First-principles data

Q: What does r²SCAN give for hexagonal Mg<sub>2</sub>Ni?
A: The volume is 17 Å3/atom.
Experimentally, it has a volume of 17.17 Å³/atom (diffraction).

Q: What does r²SCAN give for V<sub>2</sub>Cr<sub>2</sub>C<sub>3</sub> (space group Cmcm)?
A: The volume is 9 Å3/atom.

Q: What does r2SCAN+U give for TlCrO3 (space group Pnma)?
A: The volume is 11 Å3/atom.

Q: What does revTPSS give for Mn<sub>3</sub>Ni (space group I4/mmm)?
A: The volume is 11 Å3/atom.

Task: estimate the r2SCAN+U result for Cu<sub>3</sub>Nb<sub>2</sub>O<sub>8</sub> (space group P-1).
Answer: volume 12 Å3/atom

Task: estimate the r2SCAN+rVV10 result for BaCu<sub>6</sub>As<sub>2</sub> (space group P4/mmm).
Answer: volume 17 Å3/atom

Q: What does r2SCAN+rVV10 give for Ag<sub>2</sub>HgGeSe<sub>4</sub> (space group I-4)?
A: The volume is 26 Å3/atom.

Task: estimate the HSEsol result for Sr<sub>2</sub>Sn (space group Pnma).
Answer: volume 37 Å3/atom
Experimentally, it has a volume of 37.95 Å³/atom (diffraction).

Q: What does r²SCAN give for IrSi (space group Pm-3m)?
A: The volume is 13 Å3/atom.
Experimentally, IrSi (Pnma) has a volume of 13.99 Å³/atom (diffraction).

Q: What does r²SCAN give for YNi<sub>5</sub>Ga<sub>7</sub> (space group Imm2)?
A: The volume is 14 Å3/atom.

Q: What does PBEsol give for CaCoIn<sub>5</sub> (space group P4/mmm)?
A: The volume is 22 Å3/atom.

Q: What does r²SCAN give for Li2BaSe2 (space group P-3m1)?
A: The volume is 26 Å3/atom.